First-principles data

We ran PET-OMAD-S (machine-learned potential) on VHfTaC3 (P3m1) (+1.5% biaxial strain in the (0001) plane, other dimensions held) and found that its energy relative to the unstrained cell is 9.264 meV/atom and its mean in-plane stress, positive in tension is 9.107 GPa. We ran PBE+D3(BJ) on Si₆GeSn₅ (Cm, monoclinic) and found that its formation energy is 0.23 eV/atom. When Bi₈Te₉ (R-3m, rhombohedral) ((0001) in-plane biaxial strain of -2%) is calculated with r2SCAN+D3(BJ), the volume is 34.4 Å³/atom. In experiments on unstrained Bi8Te9 (R-3m), the volume is 34.02 Å³/atom (diffraction). We ran vdW-DF-cx on CaZnTe₂ (R-3m, rhombohedral) and found that its calculated band gap is 0.52 eV. When LiAlO2 (P41212) is calculated with PBE0@PBE, the calculated band gap is 7.21 eV. We ran PET-OMAD-S (machine-learned potential) on Ge₂SiN₄ (R3m, rhombohedral) ((11-20) in-plane biaxial strain of +4.5%) and found that its volume is 10.1 Å³/atom. When Mn2AuSi (P4/mmm) is calculated with DFT-LDA, the density of states within about 0.4 eV of the Fermi level is 0.812 states/eV per atom and the largest spin moment on one atom is 2.026 μB. When Zn2SSe (P-4m2) (+1.5% biaxial strain in the (110) plane) is calculated with GW (G0W0@PBE), the calculated smallest direct gap is 2.157 eV. When InGaS2 (P-6m2) is calculated with PBE+D3(BJ), the lattice constant a is 3.728 Å, the lattice constant c is 15.72 Å, the density is 4.364 g/cm³, the mean distance to the nearest neighbour is 2.441 Å, the shortest distance from Ga to its first shell of neighbours is 2.382 Å and the longest distance from Ga to its first shell of neighbours is 2.453 Å. When CsLiAu₂Cl₆ (I-4m2, tetragonal) is calculated with HSE06 hybrid DFT, the calculated band gap is 0.99 eV. We ran PET-OMat-S (machine-learned potential) on SnPbSi14 (P-42m) and found that its volume is 22.3 Å³/atom. We ran DFT (PBE) on SrCeO₃ (P3m1, trigonal) ((0001) in-plane biaxial strain of -1%) and found that its lowest optical phonon at the zone centre (negative if imaginary) is 107.7 cm⁻¹, its mean electronic relative permittivity is 5.671 and its long-wavelength refractive index (mean over directions) is 2.381. When LiAuSe (P6₃/mmc, hexagonal) (using the LiAuTe cell parameters) is calculated with DFT (PBEsol), the mean distance to the nearest neighbour is 2.861 Å and the mean distance from the Se site to its 3 nearest neighbours is 2.668 Å. We ran HSE06@PBE on Sr3SnZr2O9 (Cmmm) (at 12 GPa) and found that its calculated band gap is 5.96 eV. We ran GW (G0W0@PBE) on Sn₂PtS₆ (P-3m1, trigonal) and found that its calculated band gap is 1.18 eV. When Pb₂HfTiO₆ (R3m, rhombohedral) is calculated with MACE-MPA-0 (machine-learned potential), the lowest optical phonon at the zone centre (negative if imaginary) is -30.89 cm⁻¹. We ran PET-MAD-S 1.6 (machine-learned potential) on Ge6Si5C (P3m1) and found that its shear modulus (Hill average) is 52.25 GPa, its Young's modulus (Hill average) is 130.3 GPa, its elastic constant C11 is 153.2 GPa, its elastic constant C12 is 56.82 GPa, its elastic constant C13 is 36.67 GPa and its elastic constant C33 is 207.5 GPa. When ZrTiN₂ (C2, monoclinic) is calculated with DFT (PBE) (remark: doubtful: it includes the strain energy of another functional's geometry), the formation energy is -1.69 eV/atom. We ran revPBE on WTiO₄ (Cmmm, orthorhombic) and found that its formation energy is -2.38 eV/atom. We ran DFT-LDA on ScRh₃Co₃P₄ (Pm, monoclinic) and found that its density of states within about 0.4 eV of the Fermi level is 0.588 states/eV per atom. We ran CHGNet 0.3.0 (machine-learned potential) on MgZnO₂ (R-3m, rhombohedral) ((0001) in-plane biaxial strain of -1%) and found that its volume is 9.8 Å³/atom. We ran r2SCAN meta-GGA on Nb₄NiSi (P4/mcc, tetragonal) (remark: doubtful: it includes the strain energy of another functional's geometry) and found that its formation energy is -0.38 eV/atom. We ran DFT (PBEsol) on PbSiGe2 (Pmm2) and found that its longest distance from Pb to its first shell of neighbours is 2.677 Å. We ran r2SCAN meta-GGA on In₂Ga₂SeTe₃ (Pmm2, orthorhombic) ([001]–[100] shear strain: +1.5%) and found that its mean distance to the nearest neighbour is 2.895 Å, its shortest distance from Ga to its first shell of neighbours is 2.806 Å and its longest distance from Ga to its first shell of neighbours is 3.044 Å. We ran DFT (PBE) on InGaPSb (P3m1, trigonal) and found that its volume is 28.3 Å³/atom. When Bi₂PtSnO₆ (R-3, rhombohedral) is calculated with DFT (PBE) (remark: doubtful: it relaxed to a cell whose proportions differ from the given one's by over 8%), the lowest optical phonon at the zone centre (negative if imaginary) is 39.41 cm⁻¹. When Hf₃ZrTi₂N₆ (Pm, monoclinic) (+1.5% (001) biaxial strain, out-of-plane dimension fixed) is calculated with DFT (PBE), the mean distance to the nearest neighbour is 2.217 Å, the shortest distance from Ti to its first shell of neighbours is 2.187 Å and the longest distance from Ti to its first shell of neighbours is 2.301 Å. We ran DFT (PBEsol) on MgZnTe₂ (P3m1, trigonal) (remark: without LO-TO splitting) and found that its highest zone-center phonon is 263 cm-1. When cubic perovskite PbMoO₃ is calculated with PET-MAD-S 1.6 (machine-learned potential), the bulk modulus is 198 GPa. We ran PBE+D3 on LuIn₃ (Pm-3m, cubic) and found that its density of states within about 0.2 eV of the Fermi level is 0.412 states/eV per atom. We ran revPBE+D3(BJ) on Ga₂B₄N₅As (P3m1, trigonal) (external pressure of 1.5 GPa) and found that its density of states within about 0.4 eV of the Fermi level is 0.187 states/eV per atom. When Zn5S3Se2 (R3m) (+1.2% uniaxial strain along [1-100]) is calculated with PET-OMat-S (machine-learned potential), the volume is 21.7 Å³/atom.